Calculated properties

When the (10-10) surface of Zr2MoB6 (P6/mmm) (9.3 Å film) is calculated with GGA-PBEsol, the work function is 4.20 eV.
When a neutral selenium vacancy (V(Se)) (site 3 of 3) in a sheet of Zr2Se3Te (24-site supercell) is calculated with LDA (remark: doubtful), the work function is 5.02 eV.
When the (110) facet of NiAu2 (I4/mmm) (8.0 Å thick film) is calculated with LDA, the work function is 5.30 eV.
We ran HISS on a thin (100)-oriented layer of HfZrMo (~8 Å thick) and found that its work function is 3.19 eV.
We ran GGA-PBEsol on a thin (001)-oriented layer of Pd2AuCu2 (t_film ≈ 9 Å, surface ∥ parent {110}_tet) and found that its work function is 4.75 eV.
When the (11-20) facet of ZrTi2VN4 (R-3m) (4.5 Å thick film) is calculated with GGA-PBEsol, the work function is 3.33 eV.
We ran LDA on the (001) surface of MoNiB2 (Pnma) (4.5 Å film) and found that its work function is 4.91 eV.
When the (110) facet of MgYHgTl (F-43m) (10.2 Å thick film) is calculated with HSE, the work function is 3.96 eV.
When the (100) facet of Hf2TiMoSi2 (P21/m) (13.8 Å thick film) is calculated with GGA-PBEsol, the work function is 3.24 eV.
We ran r2SCAN-L on a (100) film of LuAu3 (about 7 Å thick, with Ag for the outermost Au) and found that its work function is 4.00 eV.
When the (100) facet of KNa2CrO4 (I-42m) (8.6 Å thick film) is calculated with GGA-PBEsol, the work function is 3.32 eV.
When the (311) surface of W (Pm-3n) (5.9 Å film) is calculated with r²SCAN, the work function is 4.44 eV. When W (bcc, Im-3m) is measured, the work function is 4.5 eV (single crystal, (311) face, probe-hole field emission microscopy).
We ran AM05 on the (100) facet of Mo6Ag (Fmmm) (7.8 Å thick film) and found that its work function is 3.53 eV.
We ran r²SCAN on the (001) facet of Rh5Pt4 (I4/mmm) (3.8 Å thick film) and found that its work function is 5.50 eV.
We ran LDA on a two-dimensional structure of vanadium diselenide (P-6m2) (4L) and found that its work function is 5.79 eV. In the lab, VSe2 (P-3m1) shows a work function of 5 eV (film, 1 layer, 300 K, synchrotron photoemission).
We ran HSE on the (100) facet of Co4PtNi8 (C2/m) (7.8 Å thick film) and found that its work function is 4.14 eV.